Compound; Symmetry; System; Functional; Result; experiment
Tl2InBr3; #63; -; an optimally tuned hybrid with spin-orbit coupling; calculated energy band gap 2.67 eV; -
MnScO3; #14; -; r²SCAN+U+rVV10; heat of formation -2.96 eV per atom; -
Fr3FeCl5; #63; -; r²SCAN+U+rVV10; "maximum local magnetic moment 3.57 μB; μ_0M_s 0.00 T; FM stabilisation energy against the most favourable competing order -2 meV per magnetic atom"; -
LaAlCO; #129; -; r²SCAN+D4; heat of formation -1.65 eV per atom; -
NaAuO2; #51; -; hybrid DFT (HSE06); calculated Eg^dir 3.17 eV; -
K2LiScSb2; #115; -; DFT (r2SCAN); magnetic moment per atom 0.00 μB per atom; -
CuO; #142; -; DFT (r2SCAN); heat of formation -0.70 eV per atom; CuO (monoclinic, C2/c): formation enthalpy = -157.3 kJ/mol
FeIrP; #62; -; DFT (r2SCAN); "crystallographic density Dx 11.72 g/cm^3; formation energy with respect to competing phases 136 meV per atom; cohesion energy 5.42 eV per atom; density of states at the Fermi level 0.35 per eV per atom"; -
ZnCr2Se4; Fd-3m; u: 4.6, double counting: following, kelvin: 600; PBEsol+DMFT at 600 K with U = 4.6 eV, paramagnetic; "charge gap of the paramagnetic DMFT solution 1.0 eV; maximum persistent local moment μ_loc (one Cartesian component, paramagnetic DMFT) 3.2 μB; max. local √⟨m_z²⟩ (DMFT) 3.42 μB"; ZnCr2Se4 (spinel, Fd-3m): optical gap = 1.3 eV (298 K)
VP4; C2/c; -; r²SCAN+rVV10; "crystallographic density Dx 3.55 g/cm^3; formation energy with respect to competing phases -44 meV per atom; cohesion energy 4.28 eV per atom"; -
MgNi2Sb2; P3m1; -; the learned potential PET-OMATPES, at its own relaxed structure and not DFT's; "volume from machine-learning force field relaxation without DFT refinement 17.82 Å^3/atom; ΔEf (MLIP-only relaxation) -0.174 eV per atom; ML-predicted energy above hull at the ML-relaxed geometry 193 meV per atom"; -
Rb5AuP2; #166; -; r²SCAN+rVV10; "shear modulus 8.3 GPa; Young modulus 22 GPa"; -
CoCrO(PO4); C2/c; -; r²SCANh; mean atomic volume 10.7 Å^3/atom; -
CsFeS2; #71; -; r²SCAN+rVV10; mean atomic volume 28.3 Å^3/atom; volume = 28.79 Å³/atom (diffraction)
ThFeNi2Pt2; Cmmm; -; DFT (r2SCAN); "crystallographic density Dx 13.79 g/cm^3; formation energy with respect to competing phases 45 meV per atom; cohesion energy 5.89 eV per atom; density of states at the Fermi level 0.44 per eV per atom"; -
Sr2BN2I; #166; -; r²SCAN+rVV10; heat of formation -1.51 eV per atom; -
Y2S3; Pnma; -; r²SCAN+rVV10; mean atomic volume 21.4 Å^3/atom; Y2S3 (P21/m): volume = 23.57 Å³/atom (293 K, diffraction)
GdAuGa; #62; -; DFT (r2SCAN); heat of formation -0.85 eV per atom; -
MnS; #194; -; DFT (r2SCAN); calculated Eg^dir 1.53 eV; -
MnSn2F6; P21/c; element: Mn; PBEsol+U+V; "mean Hubbard parameter U from linear-response calculations 6.26 eV; mean extended Hubbard parameter V for metal–ligand pairs (linear response) 1.07 eV; d-orbital contribution to the valence band maximum from PBEsol+U+V 6 %"; -
BiZnO2I; #99; -; r²SCAN+rVV10; mean atomic volume 20.4 Å^3/atom; -
Sc3BeSi5; #189; -; DFT (r2SCAN); heat of formation -0.50 eV per atom; -
α-Cu(IO3)2; -; -; r²SCAN+rVV10; heat of formation -0.45 eV per atom; Cu(IO3)2 (phase not stated): formation enthalpy = -389.5 kJ/mol (298 K)
HfIr; #63; -; DFT (r2SCAN); mean atomic volume 17.8 Å^3/atom; -
YMnFeSi2; #119; double counting: fixed, kelvin: 600; PBEsol+DMFT at 600 K with a fixed double counting, paramagnetic; "charge gap of the paramagnetic DMFT solution 0.0 eV; long-lived local magnetic moment (DMFT) 2.5 μB; instantaneous on-site magnetic moment m_inst (DMFT) 2.93 μB"; -
TiCoB; Pnma; -; DFT (r2SCAN); "shear modulus 136 GPa; Young modulus 343 GPa"; -
double perovskite K2LiInF6; -; -; an optimally tuned hybrid with spin-orbit coupling; calculated energy band gap 10.93 eV; -
BaCuAs; P63/mmc; -; DFT (r2SCAN); "density-of-states ratio g(EF)/⟨g(E)⟩ (average taken on the emptier side) 0.15; average density of states on the emptier side 0.41 per eV per atom"; -
Zr3Cu4Ge2; #189; -; DFT-PBE; "crystallographic density Dx 7.71 g/cm^3; formation energy with respect to competing phases -22 meV per atom; cohesion energy 4.96 eV per atom; density of states at the Fermi level 0.40 per eV per atom"; -
Rh3Be4; #166; -; DFT (r2SCAN); magnetic moment per atom 0.00 μB per atom; -
LaLuSe3; #63; -; hybrid DFT (HSE06); calculated energy band gap 1.16 eV; -
EuGd3C2Cl3; #11; -; DFT-PBE; heat of formation -1.30 eV per atom; -